DFT results

Q: What does HSE06 give for ZnCdGe4O10 (Amm2, No. 38) (-1.6% biaxial strain in the (001) plane)?
A: The calculated band gap is 2.8 eV.

Q: What does r2SCAN give for Ni8CAs (P4/mmm, No. 123)?
A: The net moment is 0.2 μB/atom.

Task: estimate the PBEsol result for orthorhombic lanthanum dititanate (Cmc21, No. 36) (+2.4% shear strain between [010] and [100]).
Answer: energy relative to the unstrained cell 1.636 meV/atom and shear stress 1.753 GPa

Experimentally, unstrained ZnSe (zincblende, F-43m) has a band gap of 2.7 eV (298 K).
Q: What does PBEsol0 give for zinc-blende ZnSe (+1.2% biaxial strain in the (001) plane)?
A: The calculated band gap is 2.6 eV.

Q: What does PBEsol give for TaNbC2 (P4/mmm)?
A: The elastic constant C13 is 151.1 GPa, the elastic constant C33 is 704.5 GPa, the elastic constant C44 is 170.7 GPa, the Poisson's ratio (Hill average) is 0.241, the longitudinal speed of sound in a polycrystal is 7.375 km/s and the transverse speed of sound in a polycrystal is 4.310 km/s.

Task: estimate the MACE-MPA-0+D3(BJ) (machine-learned potential) result for SnTi2PbO6 (P4/mmm, No. 123) (remark: without LO-TO splitting).
Answer: top optical phonon 741 cm-1

Q: What does LDA give for TiZrBa2O6 (P4mm, No. 99) (remark: without LO-TO splitting)?
A: The top optical phonon is 777 cm-1.

Task: estimate the PBE result for FeSi-type osmium monosilicide (remark: without LO-TO splitting).
Answer: top optical phonon 469 cm-1

Q: What does r2SCAN give for YSb (F-43m)?
A: The shear modulus (Hill average) is 4.95 GPa, the Young's modulus (Hill average) is 14.25 GPa, the energy relative to the rocksalt structure is 551.3 meV/atom, the Poisson's ratio (Hill average) is 0.441 and the longitudinal speed of sound in a polycrystal is 3.347 km/s.

Q: What does PBEsol give for ordered Sn0.1Si0.9 (I-4m2, No. 119) (+1% uniaxial strain along [001])?
A: The volume is 21 Å³/atom.

Q: What does MACE-MPA-0 (machine-learned potential) give for MnSiCO (Cm, No. 8) (+1.5% biaxial strain in the (001) plane, other dimensions held)?
A: The energy relative to the unstrained cell is 5.625 meV/atom and the mean in-plane stress, positive in tension is 4.840 GPa.

Task: estimate the LDA result for beta-Zn2V2O7 (C2/m) (-3.6% uniaxial strain along [100]).
Answer: mean electron mass 1.34 m_e

Task: estimate the PBEsol result for InSbPAs (Pmm2, No. 25).
Answer: energy of formation 0.0 eV/atom

Q: What does rVV10 give for Ti4CN3 (Pm-3m, No. 221) (+1% uniaxial strain along [110])?
A: The calculated band gap is 0.0 eV.

Task: estimate the MACE-MPA-0 (machine-learned potential) result for Sn2GeSi3N8 (Pm, No. 6).
Answer: volume 13 Å³/atom

Experiment gives ZrCuKS3 (Cmcm) a = 3.73, b = 13.915, c = 9.754 Å (single crystal, 113 K, single-crystal X-ray diffraction, on the paper's own axes).
Task: estimate the PBE result for ZrCuKS3 (Cmcm, No. 63).
Answer: lattice constant a 3.761 Å, lattice constant b 14.31 Å, lattice constant c 9.816 Å, density 3.646 g/cm³ and mean distance to the nearest neighbour 2.502 Å